DFT results

Calculations on RhCoPd₂ (C2/m, No. 12) with SevenNet-l3i5 (machine-learned potential) yield a bulk modulus of 196 GPa. With PET-OMAD-S+D3(BJ) (machine-learned potential), we obtain for a sheet of PdPtSe2S2 (+1.5% uniaxial strain along a shortest lattice vector) a lowest optical phonon at the zone centre (negative if imaginary) of 95.16 cm⁻¹. When SnTe (Fm-3m) is measured, the volume is 31.11 Å³/atom (diffraction). Calculations on stannous telluride (SnTe) (R3m, No. 160) with r2SCAN yield a volume of 32.9 Å³/atom. With PBEsol, we obtain for AgCuAl₃ (P2/m, No. 10) (-0.5% uniaxial strain along [100]) a density of states within about 0.2 eV of the Fermi level of 0.292 states/eV per atom, an energy relative to the unstrained cell of -0.830 meV/atom and a uniaxial stress, positive in tension of 0.501 GPa.